zinc blende GaSb (F-43m, #216); PBEsol; bulk elastic modulus 51 GPa; vs measured: bulk modulus = 56.43 GPa
Sn2Mo2S5Se3 (Cm, #8); rev-vdW-DF2 (remark: doubtful: the average over energy may be far from the value at the Fermi level itself, and can even change the other way); DOS near EF (about ±0.4 eV) 0.492 states/eV per atom
Ag3LiH4F8 (R-3m, #166); SevenNet-l3i5 (machine-learned potential); E_f -1.57 eV/atom
zinc-blende GaN (F-43m), (110) surface, 11.1 Å film; r2SCAN; surface energy γ 2.02 J/m^2
WMoSe2Te2 (Pmn21); r²SCAN+D3(BJ); E_f -0.37 eV/atom
(11-20) Ga3CuCo surface (P3m1, #156), 4.1 Å thick layer; PBEsol (remark: doubtful: it includes the strain energy of another functional's geometry); surface energy γ 1.34 J/m^2
1T-CrTe2 (P-3m1, #164), freestanding sheet, 4 ML; LDA; net magnetization 0.81 Bohr magnetons per atom
YCI (C2/m, #12), freestanding sheet, 1L; r²SCAN+rVV10; DOS near EF (about ±0.2 eV) 0.297 states/eV per atom
AlIn2Sb3 (I-4m2, #119), V(Al)^× defect, 30-atom host supercell; PBEsol; calculated E_gap (HOMO-LUMO) 0.000 eV
TaScBa2O6 (P4/mmm, #123); HSE06+D3(BJ)-ATM; calculated widest DOS gap near the Fermi level EF 2.406 eV; calculated E_gap (HOMO-LUMO) 2.406 eV; vs measured: TaScBa2O6 (Fm-3m): band gap = 4.66 eV (powder, diffuse reflectance)
NiCoSi4 (P4/mmm, #123), V(Si)^× defect, 24-atom cell, μi = μi(pure element); r2SCAN; ΔEf 2.30 eV
GaIn3Te2Se2 (P3m1, #156), Se(Te)^× defect (next to 3 In), 32-atom host supercell; PBE+D3(BJ); avg. 1NN radial relaxation around the defect (+ outward, − inward) -0.061 Å; largest host-atom relaxation distance 0.062 Å